Computed values

Sc2GeO2 (I4/mmm) was studied in r2SCAN, where its compression modulus equals 83 GPa.
Fe13Si3 (Pm-3m) was studied in r2SCAN, where its compression modulus equals 178 GPa.
Within r2SCAN, Mg2GeO4 (P-3m1) is found to have a compression modulus of 120 GPa. Measurements on Mg2GeO4 (phase not stated) find a bulk modulus of 179 GPa.
Within r2SCAN, CdHg2Te2Se (Imm2, No. 44) is found to have a compression modulus of 43 GPa.
V2SrO5 (Pmmn, No. 59) was studied in r2SCAN+U, where its compression modulus equals 71 GPa.
Ag3LiO2 (Ibam, No. 72) was studied in r2SCAN, where its compression modulus equals 80 GPa.
Within r2SCAN, MgK6H8 (Fm-3m, No. 225) is found to have a compression modulus of 17 GPa.
Within r2SCAN, SiAs (R3m, No. 160) is found to have a compression modulus of 28 GPa.
CuAl2-type Sn2Fe was studied in r2SCAN, where its compression modulus equals 81 GPa.
Within r2SCAN, pyrochlore Mo2Gd2O7 is found to have a compression modulus of 199 GPa. As measured, it has a bulk modulus of 151.8 GPa (powder, 295 K, synchrotron XRD in a diamond anvil cell).
beta-BBO (BaB2O4) was studied in r2SCAN, where its compression modulus equals 56 GPa. In the lab, it shows a bulk modulus of 60.6 GPa (β).
HgCu4Sm (F-43m, No. 216) was studied in r2SCAN, where its compression modulus equals 115 GPa.
Within r2SCAN, AlFeCo2 (Fm-3m, No. 225) is found to have a compression modulus of 205 GPa.
Within r2SCAN+rVV10, Y2CaTe4 (P2/m, No. 10) is found to have a compression modulus of 37 GPa.
Ga3Fe2Mn4 (I4/mmm, No. 139) was studied in r2SCAN, where its compression modulus equals 103 GPa.
Fe5Ge2 (R-3m) was studied in r2SCAN, where its compression modulus equals 146 GPa.
ordered Mg0.75Zn0.25Te (P-43m, No. 215) was studied in r2SCAN+rVV10, where its compression modulus equals 41 GPa.
Within r2SCAN, ordered BeGe0.5Si0.5P2 (I-4, No. 82) is found to have a compression modulus of 95 GPa.
Bi3MnO7 (Pm) was studied in r2SCAN+U, where its compression modulus equals 94 GPa.
Within r2SCAN+rVV10, In3CuSb2Te2 (P-4m2, No. 115) is found to have a compression modulus of 49 GPa.
Within r2SCAN, GaY2LiO (P4/mmm, No. 123) is found to have a compression modulus of 85 GPa.
Within r2SCAN, La5Sb3 (P63/mcm) is found to have a compression modulus of 55 GPa.
Fe7Ge (R-3m, No. 166) was studied in r2SCAN, where its compression modulus equals 172 GPa.
Within r2SCAN, CuBa2O2Se (P4/mmm, No. 123) is found to have a compression modulus of 69 GPa.